First-principles data

* Cs2Hg3I8 (Cm), on the r2SCAN+rVV10 structure: r2SCAN+rVV10 with independent particles and HSE06's gap, where absorption reaches 1 per μm theoretical optical gap 2.66 eV
* orthorhombic BeSiN2 (Pna21): B3LYP bulk modulus 230 GPa
* O₈Te₃Zr (Ia3̄): HSE06+D3 theoretical least direct gap 5.13 eV
* wolframite-type magnesium wolframate: r2SCANh bulk modulus 153 GPa; vs observed: bulk modulus = 160 GPa (wolframite, powder, high-pressure x-ray diffraction)
* dilithium hexafluorozirconate (Li₂ZrF₆) (P3̄1m): PBE+D3 (remark: the highest of several in any direction) LO phonon at Γ 614 cm⁻¹
* Ruddlesden-Popper distrontium titanate (I4/mmm): HSEsol formation energy -3.27 eV/atom; vs observed: formation enthalpy = -2309.2 kJ/mol, or -3.419 eV/atom (298 K)
* Tl2Cd2(SO4)3 (P213): LAK lattice constant a 10.458 Å; vs observed: a = 10.385 Å (langbeinite)
* skutterudite CeP₁₂Ru₄: MS2 theoretical band gap 0.39 eV; vs observed: band gap = 0.08 eV (filled skutterudite, NMR)
* wolfram (W): r2SCANh bulk modulus 334 GPa; vs observed: bulk modulus = 310 GPa (bcc)
* infinite-layer LaNiO₂: PBE+U volume 13.7 Å³/atom
* beta-ruthenium tetraphosphide: rVV10 formation energy -0.42 eV/atom
* half-Heusler HfPdSn: HSE06 theoretical band gap 0.58 eV
* EuB6 (Pm-3m): revPBE net magnetic moment 0.98 μB/atom; vs observed: net moment = 1 μB/atom
* rubidium hexaiodotellurate(IV) (Rb₂TeI₆) (Fm3̄m): vdW-DF3-opt2 formation energy -0.77 eV/atom
* Heusler Ni2TiGa (Fm-3m): LDA net magnetic moment 0.00 μB/atom
* hexagonal iron monogermanide: r2SCAN (remark: in its own antiferromagnetic order) net magnetic moment 0.00 μB/atom; vs observed: FeGe (P213): net moment = 0.5 μB/atom (on a bulk sample)
* inverse spinel cupric ferrite (Imma): HSE06+D3 (remark: D3 may have made this false) static dielectric constant 14.9; vs observed: CuFe2O4 (phase not stated): static permittivity = 9.29 (298 K, at 6.6 cm wavelength, quenched from 1000 °C)
* kesterite Cu2ZnGeS4 (I-4): SCAN volume 18.4 Å³/atom
* GdIn₃ (Pm3̄m): vdW-DF2 lattice constant a 4.855 Å; vs observed: a = 4.61 Å (AuCu3 type, X-ray diffraction)
* olivine lithium iron(II) phosphate: vdW-DF3-opt2 formation energy -2.06 eV/atom; vs observed: formation enthalpy = -1616 kJ/mol (triphylite, 298 K)
* double perovskite barium yttrium tantalate (Fm3̄m): PBE+D3 formation energy -3.26 eV/atom
* K3Cr2P3S12 (P21/c): revPBE (remark: it relaxed far from the starting structure) spin moment of Cr 2.67 μB
* indium monoantimonide (InSb): PBE isotropic shear modulus 19.5 GPa, isotropic Young's modulus 49.8 GPa, isotropic Poisson's ratio 0.274, elastic constant C11 54.1 GPa, elastic constant C12 27.9 GPa, elastic constant C13 27.9 GPa; vs observed: shear modulus = 23 GPa (isotropic average), Young's modulus = 61.9 GPa (zincblende, isotropic polycrystal average), Poisson's ratio = 0.298 (isotropic average of measured elastic constants), C11 = 67.2 GPa (ZnS type, single crystal, adiabatic), C12 = 36.45 GPa (single crystal, 300 K)
* NaCl-type uranium(III) nitride: PBEsol spin moment of U 0.90 μB; vs observed: ordered moment = 0.75 μB (for U)
* Fe2Ge3 (P-4c2): HSE06+D3 net magnetic moment 0.00 μB/atom
* rutile-type osmium(IV) oxide: r2SCAN+rVV10, corrected for spin-orbit coupling formation energy -1.11 eV/atom; vs observed: formation enthalpy = -1.022 eV/atom (298.15 K, solid-electrolyte emf with DSC heat capacity)
* α-quartz-type GaAsO4 (P3121): AM05 bulk modulus 33 GPa
* neodymium orthovanadate (NdVO₄) (I4₁/amd): PBE+U (remark: without LO-TO splitting) highest zone-center phonon frequency 861 cm-1; vs observed: highest zone-centre phonon = 871 cm⁻¹ (zircon, single crystal, 298 K, A1g, highest Raman-active mode)
* Heusler Pd₂SnTi (Fm3̄m): r2SCAN lattice constant a 6.421 Å; vs observed: a = 6.335 Å (cubic MnCu2Al-type full Heusler, 300 K, powder XRD)
* zinc-blende AlAs (F-43m), on the r2SCAN structure: r2SCAN with independent particles and G0W0's gap electronic permittivity 7.68; vs observed: electronic permittivity = 8.16 (300 K)
* zinc-blende mercury(II) selenide (F4̄3m): OFR2 volume 28.9 Å³/atom; vs observed: volume = 28.07 Å³/atom (diffraction)
* neodymium ferrite (NdFeO₃) (Pnma): r2SCAN0 formation energy -2.99 eV/atom; vs observed: formation enthalpy = -1360 kJ/mol (compiled experimental thermochemistry)